When a sheet of In6Se5S (space group Cm) (1 layer) is calculated with HSE06@PBE, the theoretical bandgap is 2.36 eV. We ran DFT (PBE) on a (11-20) slab of MgGeN2 (space group P3m1) (16.0 Å thick film) and found that its theoretical bandgap is 0.60 eV. When MgGeN2 (Pna21) is measured, the band gap is 4.28 eV (film, optical transmittance). When a (11-20) slab of In2GaN3 (space group P3m1) (6.8 Å thick film) is calculated with DFT (PBEsol), the theoretical bandgap is 0.75 eV. We ran DFT (PBE) on the (11-20) surface of Al3PAs2 (space group P3m1) (10.0 Å film) and found that its theoretical bandgap is 0.88 eV. We ran LAK on Ni2TiO4 (space group Fd-3m) and found that its theoretical bandgap is 2.17 eV. We ran PBE+D3 on a (101) slab of CuO (space group P42/mmc) (7.7 Å thick film) and found that its theoretical bandgap is 0.00 eV. We ran DFT (PBE) on a (11-20) slab of YAlO3 (space group R-3c) (10.5 Å thick film) and found that its theoretical bandgap is 4.15 eV. We ran DFT (PBEsol) on ordered K0.8Na0.2Cl (space group Immm) and found that its theoretical bandgap is 4.97 eV. We ran HSE03 on a sheet of SnSSe (space group P3m1) (N = 3 layers) and found that its theoretical bandgap is 1.31 eV. As measured, SnSSe (alloy, P-3m1) has a band gap of 1.59 eV (nanostructure, diffuse reflectance). We ran HSE06@PBE on trirutile-type MgTa2O6 and found that its theoretical bandgap is 4.80 eV. In the lab, it shows an optical gap of 4.28 eV (at an unstated temperature, from the absorption edge in transmission, on a single crystal). When LaRu2P2 (space group I4/mmm) is calculated with DFT (LDA), the theoretical bandgap is 0.00 eV. Experimentally, it has a band gap of 0 eV (a metal, no gap). When Zr4TaNbW2C8 (space group P-1) is calculated with DFT (PBEsol), the theoretical bandgap is 0.00 eV. When the (010) surface of Ga2AsN (space group Cm) (16.0 Å film) is calculated with HSE06@PBE, the theoretical bandgap is 1.79 eV. When the (010) surface of W3GeSi5 (space group Fmm2) (13.8 Å film) is calculated with DFT (PBE), the theoretical bandgap is 0.00 eV. When the (110) surface of FeAl (space group Pm-3m) (6.2 Å film) is calculated with DFT (r2SCAN), the theoretical bandgap is 0.00 eV. In the lab, bulk FeAl (Pm-3m) shows a band gap of 0 eV (metallic, no gap). We ran PBE+D3(BJ) on a sheet of BiSb3Se2Te4 (space group Cm) (N = 2 layers) and found that its theoretical bandgap is 0.40 eV. When a (110) slab of ordered In0.5Al0.5N (space group I-42d) (6.6 Å thick film) is calculated with hybrid DFT (HSE06), the theoretical bandgap is 2.16 eV. In the lab, In0.5Al0.5N (alloy, wurtzite, P63mc) shows an optical gap of 2.56 eV (film, sputtered on sapphire, degenerate n-type 10^20-10^21 cm-3, Burstein-Moss shifted). When a (11-20) slab of TaAl (space group R-3m) (8.8 Å thick film) is calculated with DFT (PBE), the theoretical bandgap is 0.00 eV. Experiment gives bulk TaAl (phase not stated) a band gap of 0 eV (metallic, no gap). When a (111) film of Ru (film thickness ~13 Å) is calculated with DFT (r2SCAN), the theoretical bandgap is 0.00 eV. We ran HSE06@PBE on a sheet of Mo2SSe2Te (space group P21/m) (N = 2 layers) and found that its theoretical bandgap is 1.80 eV. When GaVC2 (space group R3m) is calculated with DFT (LDA), the theoretical bandgap is 0.49 eV. We ran HSEsol on a (11-20) slab of wurtzite InAs (space group P63mc) (4.3 Å thick film) and found that its theoretical bandgap is 2.43 eV. Measurements on InAs (wurtzite, P63mc) find a band gap of 0.44 eV (nanostructure, 300 K, polarized photocurrent spectroscopy). When SiS2 (space group P21/c) is calculated with DFT (LDA), the theoretical bandgap is 2.72 eV. When MgCd2Zn3O6 (space group R3) is calculated with HSE06+D3(BJ), the theoretical bandgap is 2.25 eV. When a sheet of BN (space group Fmm2) (N = 3 layers) is calculated with DFT (r2SCAN), the theoretical bandgap is 4.37 eV. Measurements on BN (hexagonal, P63/mmc) find a band gap of 5.9 eV (monolayer, 298 K, approximate value). We ran DFT (PBEsol) on a (001) film of ThSb (≈13 Å thick, Sb → Sn substitution at the outermost Sb sites) and found that its theoretical bandgap is 0.00 eV. When the (0001) surface of beta-Ge3N4 (space group P63/m) (6.2 Å film) is calculated with DFT (LDA), the theoretical bandgap is 1.35 eV. We ran DFT (LDA) on a (110) slab of NiFe (space group P4/nmm) (7.0 Å thick film) and found that its theoretical bandgap is 0.00 eV. We ran DFT (r2SCAN) on AlBNP (space group P-6m2) and found that its theoretical bandgap is 0.28 eV. We ran GW (G0W0@PBEsol) on C (space group Fd-3m) and found that its theoretical bandgap is 5.44 eV. In experiments on it, the band gap is 5.5 eV (diamond, 300 K). When a (010) slab of SnS (space group Pnma) (4.0 Å thick film) is calculated with WC, the theoretical bandgap is 1.20 eV. As measured, bulk SnS (herzenbergite, Pnma) has a band gap of 1.1 eV (indirect). We ran HSE06@PBE on Na4MoWO8 (space group F-43m) and found that its theoretical bandgap is 6.30 eV.